{"compound": "trigonal Tl2PbO2", "space_group": "#164", "method": "r²SCAN+rVV10", "bulk modulus B [GPa]": 38}
{"compound": "ReAsTe", "space_group": "Pmn21", "system": "no spin", "method": "r2SCAN", "bulk modulus B [GPa]": 140}
{"compound": "tetragonal SrTe2", "space_group": "#140", "method": "r2SCAN", "bulk modulus B [GPa]": 35}
{"compound": "TaVMn2", "space_group": "Fm-3m", "method": "r2SCAN", "bulk modulus B [GPa]": 253}
{"compound": "hexagonal Sc3MgAu2In3", "space_group": "#189", "system": "non-spin-polarized", "method": "r2SCAN", "bulk modulus B [GPa]": 84}
{"compound": "rhombohedral CaZrO3", "space_group": "#148", "method": "r2SCAN", "bulk modulus B [GPa]": 138, "lab value": "CaZrO3 (Pnma): bulk modulus 154 GPa (high-pressure diffraction)"}
{"compound": "RbPbIO6", "space_group": "P6322", "method": "r²SCAN+rVV10", "bulk modulus B [GPa]": 50}
{"compound": "tetragonal VIr5P", "space_group": "#123", "method": "r2SCAN", "bulk modulus B [GPa]": 319}
{"compound": "monoclinic Rh2AsSe3", "space_group": "#4", "method": "r²SCAN+rVV10", "bulk modulus B [GPa]": 136}
{"compound": "Hf2PbB", "space_group": "P63/mmc", "method": "r2SCAN", "bulk modulus B [GPa]": 113}
{"compound": "hexagonal DyCo3B2", "space_group": "#191", "method": "PBE", "bulk modulus B [GPa]": 210}
{"compound": "rhombohedral PtF3", "space_group": "#148", "method": "r2SCAN", "bulk modulus B [GPa]": 43}
{"compound": "EuGdN2", "space_group": "P4/nmm", "method": "r2SCAN", "bulk modulus B [GPa]": 143}
{"compound": "CeNi4B", "space_group": "P6/mmm", "method": "r2SCAN", "bulk modulus B [GPa]": 169}
{"compound": "BaO", "space_group": "P-6m2", "method": "r2SCAN", "bulk modulus B [GPa]": 74, "lab value": "BaO (6-coordinated, Fm-3m): bulk modulus 66.2 GPa"}
{"compound": "LaCo3B2", "space_group": "Cmcm", "method": "r2SCAN", "bulk modulus B [GPa]": 134}
{"compound": "hexagonal Ce2Co3Si", "space_group": "#194", "method": "PBE", "bulk modulus B [GPa]": 136}
{"compound": "L12 Mg3Sn", "method": "PBE", "bulk modulus B [GPa]": 43}
{"compound": "rhombohedral Nd3Mg13", "space_group": "#160", "method": "PBE", "bulk modulus B [GPa]": 36}
{"compound": "orthorhombic BaPdS2", "space_group": "#63", "method": "r2SCAN", "bulk modulus B [GPa]": 45}
{"compound": "monoclinic B2S2O9", "space_group": "#5", "method": "r²SCAN+rVV10", "bulk modulus B [GPa]": 42}
{"compound": "Cs2TlCl6", "space_group": "Fm-3m", "method": "r²SCAN+rVV10", "bulk modulus B [GPa]": 18}
{"compound": "TiV3C4", "space_group": "Pm-3m", "method": "r2SCAN", "bulk modulus B [GPa]": 306}
{"compound": "hexagonal Ta3ReS6", "space_group": "#182", "method": "r2SCAN", "bulk modulus B [GPa]": 124}